Calculated properties

trigonal NaScS2 (sodium scandium sulfide) (P-3m1) by HSE => calculated smallest direct gap 3.597 eV
hexagonal intermetallic LiBaBi (P-6m2) by r²SCAN => calculated smallest direct gap 0.778 eV
RbKS (P4/nmm) by GGA-PBEsol => lowest optical phonon at the zone centre (negative if imaginary) 43.90 cm⁻¹, mean electronic relative permittivity 3.518, long-wavelength refractive index (mean over directions) 1.876, birefringence (extraordinary less ordinary index) 0.038
hexagonal VTaCB (P-6m2) by HSE => calculated band gap 0.0 eV
tetragonal CeIrSi3 (cerium iridium silicide) (I4mm) by HSE12s (remark: doubtful) => largest spin moment on one atom 0.982 μB
rhombohedral intermetallic Au2Ag3 (R-3m) by rVV10 => density of states within about 0.2 eV of the Fermi level 0.274 states/eV per atom
trigonal SrPbTeO6 (P312) by GGA-PBEsol => elastic constant C13 48.41 GPa, elastic constant C33 88.51 GPa, elastic constant C44 36.38 GPa, Poisson's ratio (Hill average) 0.304, longitudinal speed of sound in a polycrystal 4.672 km/s, transverse speed of sound in a polycrystal 2.479 km/s
cubic dicobalt silicide (Fm-3m), -1% biaxial strain in the (001) plane by LDA => volume 11 Å³/atom; vs experimental value: unstrained Co2Si (Pnma): volume 10.89 Å³/atom (diffraction)
MnBeZn2O4 (I-42m), -2.4% uniaxial strain along [110], other dimensions held by r²SCAN => lowest optical phonon at the zone centre (negative if imaginary) 137.6 cm⁻¹
Ga4SbAsBi2 (I-4) by PET-OMat-S (machine-learned potential) => transverse speed of sound in a polycrystal 2.004 km/s, elastic Debye temperature 213.0 K
trigonal Mn2Ga2S5 (manganese gallium sulfide) (P-3m1) by rVV10 (remark: not the ground state; doubtful) => density of states within about 0.2 eV of the Fermi level 0.277 states/eV per atom
monoclinic scandium orthophosphate (P21/c), on the lattice of ScSbO4 by HSE12 => calculated band gap 4.3 eV; vs experimental value: unstrained ScPO4 (I41/amd): band gap 7.2 eV
tetragonal PbZnTe2 (lead zinc telluride) (P-4m2) by GGA-PBEsol => lowest optical phonon at the zone centre (negative if imaginary) -25.61 cm⁻¹
RbBrF2 (P63/mmc), -2% biaxial strain in the (0001) plane by SevenNet-0 (machine-learned potential) => energy relative to the unstrained cell 1.292 meV/atom, mean in-plane stress, positive in tension -0.360 GPa
IrB2 (Pmmn) by MS-B86bl => density of states within about 0.4 eV of the Fermi level 0.270 states/eV per atom
Ge3Si7 (R3m) by GGA-PBEsol => lowest optical phonon at the zone centre (negative if imaginary) 60.47 cm⁻¹